First-principles data

At the MACE-MPA-0+D3(BJ) (machine-learned potential) level, TiSi3O8 (P-3m1, #164) (ordered, space group P3m1, 20% unlike pairs) shows a cell volume per atom of 19 Å3/atom.
According to PBE, GeCSi2O8 (P3, #143) has a cell volume per atom of 14 Å3/atom.
According to PBEsol, YMo4N5 (P4/mmm) (+3% uniaxial strain along [001]) has a cell volume per atom of 18 Å3/atom.
At the r2SCAN level, CuO (P42/mmc, #131) (+0.8% biaxial strain parallel to (001)) shows a cell volume per atom of 11 Å3/atom. As measured, unstrained CuO (C2/c) has a volume of 10.11 Å³/atom (diffraction).